## Ba2ZrPbO6 [Fm-3m], -1% biaxial strain in the (001) plane
PET-OMat-S (machine-learned potential) results
volume: 16 Å³/atom

## ordered W₀.₃₇₅Mo₀.₆₂₅N [P-3m1], at 6 GPa
r2SCAN results
volume: 10 Å³/atom

## GeSi2 [I-4m2]
MACE-MPA-0 (machine-learned potential) results
volume: 21 Å³/atom

## ordered Mg₀.₂Hg₀.₈S [I-4]
r2SCAN results
volume: 25 Å³/atom

## ordered ZnGa₀.₅Al₁.₅O₄ [Cm], uniaxial [001] strain of -3%
PBE results
volume: 10 Å³/atom

## Cu₈Ag₂TaY [R3m]
r2SCAN results
volume: 14 Å³/atom

## Mo₃NbN₄ [P-6m2], P-6m2 chemical order, 12% hetero-pairs
PBE results
volume: 10 Å³/atom

## MnSc₂O₃S [P-6m2]
PET-OMat-S (machine-learned potential) results
remark: doubtful: it relaxed to a cell whose proportions differ from the given one's by over 8%
volume: 18 Å³/atom

## rutile titanium dioxide [P4₂/mnm], under biaxial strain of -3% in the (001) plane
PBEsol results
volume: 10 Å³/atom
experimental value: unstrained TiO2 (P42/mnm): volume 10.41 Å³/atom (diffraction)

## SnTiSr₂O₆ [P4/mmm], at 4 GPa
PBEsol results
volume: 12 Å³/atom

## FeRbH₄ [P4/mmm]
PBEsol results
remark: not the ground state
volume: 11 Å³/atom

## Ga2TeS [P4/mmm], at 1 GPa
AM05 results
volume: 21 Å³/atom